[PBEsol] Al1 Ga2 N4 Y1 [I-4m2]: volume = 10.7 Å³ per atom
[PBE] C3 Hf1 Mo1 Ta1 [P3m1]: volume = 11.3 Å³ per atom
[PBEsol] In1 Lu1 Pd1 [P-62m], biaxially strained by +1% in the (0001) plane: volume = 20.4 Å³ per atom
[PBEsol] Mo4 Nb1 Ti1 [P2/m]: computed band gap = 0.00 eV
[PBE] Ga4 Mg1 O8 Zn1 [F-43m]: computed smallest direct gap = 2.754 eV; vs expt.: Zn0.5Mg0.5Ga2O4 (alloy, spinel, Fd-3m): band gap = 4.75 eV (single crystal)
[r2SCAN] Ag3 Au1 [Cmmm] (remark: doubtful): mean Fermi velocity = 11.95 10⁵ m/s
[PBE] Cu1 F4 P1 [Cmmm], external pressure of 12 GPa: density of states within about 0.2 eV of the Fermi level = 0.432 states/eV per atom, spin polarisation near the Fermi level = -67.28 %, largest spin moment on one atom = 0.216 μB
[rSCAN] MoTaSe4 [P-6m2]: density of states within about 0.2 eV of the Fermi level = 0.409 states/eV per atom
[PBEsol] MgNb2O6 (magnesium metaniobate) [Cmmm] (remark: doubtful: it includes the strain energy of another functional's geometry): formation energy = -2.74 eV per atom; vs expt.: MgNb2O6 (Pbcn): formation enthalpy = -2576 kJ/mol (powder, DSC heat of reaction of MgO with Nb2O5)
[PBEsol] Cs1 Cu3 S2 [C2/m]: formation energy = -0.51 eV per atom
[PBEsol] tetragonal hafnium(IV) oxide, biaxially strained by +1.6% in the (001) plane: strain normal to the (001) plane = -0.603 %
[rev-vdW-DF2] Se2 Te2 W1 Zr1 [P3m1]: formation energy = -0.58 eV per atom